DFT results

According to DD-r2SCANH with spin-orbit coupling, rhombohedral AsGaSZn (R3m, No. 160) has a calculated band gap of 2.0 eV. At the r2SCAN+rVV10 level, In4AsP3 (Amm2) shows a calculated band gap of 0.8 eV. At the r²SCAN level, hexagonal CuIn$_{3}$Zr$_{5}$ (P$\bar{6}$2m, No. 189) (ISPIN = 1) shows a calculated band gap of 0.0 eV. At the HSE level, In7AlP8 (F-43m) shows a calculated band gap of 1.6 eV. At the r2SCAN+U level, Cu2GaO2(BO3) (P2_1/c) shows a calculated band gap of 2.2 eV. According to an optimally tuned hybrid with spin-orbit coupling, delafossite AgAlO$_{2}$ (R$\bar{3}$m, No. 166) has a calculated band gap of 3.5 eV. When it is measured, the band gap is 3.2 eV (3-layer polytype, powder, diffuse reflectance). According to r2SCAN+rVV10, orthorhombic InSbSn (Imm2, No. 44) has a calculated band gap of 0.0 eV. According to an optimally tuned hybrid, PdF2-type F$_{2}$Mg has a calculated band gap of 13.0 eV. Experimentally, F2Mg (P42/mnm) has a band gap of 12.0 eV. At the an optimally tuned hybrid with spin-orbit coupling level, orthorhombic SiTe (Cmc2$_{1}$, No. 36) shows a calculated band gap of 1.0 eV. When SiTe (amorphous) is measured, the optical gap is 1.24 eV (mobility edge to mobility edge transition, pump-probe reflectivity). According to r2SCANh, Ta3O7F (Cmm2) has a calculated band gap of 3.8 eV. According to HSE, monoclinic Ba$_{2}$BiNbO$_{6}$ (C2/m, No. 12) has a calculated band gap of 3.0 eV. In the lab, Ba2BiNbO6 (double perovskite, R-3) shows a band gap of 2.8 eV (film, 300 K, UV-vis-NIR absorption). According to r2SCANh, orthorhombic O$_{3}$SiZn pyroxene has a calculated band gap of 5.2 eV. According to r²SCAN, Ti3TlN (Pm-3m) has a calculated band gap of 0.0 eV. According to r²SCAN, orthorhombic IrMgZn$_{2}$ (Cmcm, No. 63) has a calculated band gap of 0.0 eV. According to HSE, hexagonal Ba$_{2}$Ge$_{5}$O$_{18}$Si$_{3}$ (P$\bar{6}$, No. 174) has a calculated band gap of 5.3 eV. According to HSE, BaSiTeO6 (P312) has a calculated band gap of 5.4 eV. According to PBE0, pyrochlore Hf$_{2}$O$_{7}$Y$_{2}$ (Fd$\bar{3}$m, No. 227) has a calculated band gap of 5.5 eV. At the HSE level, Zn2CoTa2O8 (C2/c) shows a calculated band gap of 4.3 eV. At the HSE level, AgCuCdSiSe4 (I-4) shows a calculated band gap of 1.7 eV. According to PBE0, rhombohedral BO$_{3}$Rh (R$\bar{3}$c, No. 167) has a calculated band gap of 4.0 eV. At the HSE level, trigonal O$_{2}$Sn (P3$_{1}$21, No. 152) shows a calculated band gap of 3.5 eV. As measured, O2Sn (phase not stated) has a band gap of 3.5 eV (approximate value, undoped n-type). At the HSE level, hexagonal InO$_{3}$Sc (P6$_{3}$cm, No. 185) shows a calculated band gap of 3.5 eV. According to HSE, monoclinic LaSc$_{3}$Se$_{6}$ (P2$_{1}$/m, No. 11) has a calculated band gap of 1.1 eV. At the HSE level, monoclinic O$_{6}$ThTi$_{2}$ (C2/c, No. 15) shows a calculated band gap of 4.9 eV. According to HSE, rhombohedral Sb$_{2}$SiTe$_{4}$ (R$\bar{3}$m, No. 166) (remark: without spin-orbit coupling) has a calculated band gap of 0.2 eV. According to rev-vdW-DF2, trigonal CSe$_{2}$Y$_{3}$ (P$\bar{3}$m1, No. 164) has a calculated band gap of 0.0 eV. At the G0W0 with spin-orbit coupling level, orthorhombic HfNaO$_{4}$Sc (Pmc2$_{1}$, No. 26) shows a calculated band gap of 6.7 eV. According to an optimally tuned hybrid with spin-orbit coupling, Ag2S (Cmcm) has a calculated band gap of 1.7 eV. Experimentally, Ag2S (P21/c) has a band gap of 1.0 eV (diffuse reflectance spectroscopy). According to HSE, orthorhombic BaO$_{6}$V$_{2}$ (Pbcn, No. 60) has a calculated band gap of 3.5 eV. At the r²SCAN level, monoclinic Ca$_{2}$GaGeN (P2$_{1}$/m, No. 11) shows a calculated band gap of 0.1 eV. According to r²SCAN, α-O$_{6}$P$_{2}$Zn has a calculated band gap of 5.7 eV. At the DD-RSH-CAM with spin-orbit coupling level, cubic P$_{4}$SiSr$_{4}$ (P$\bar{4}$3n, No. 218) shows a calculated band gap of 2.2 eV.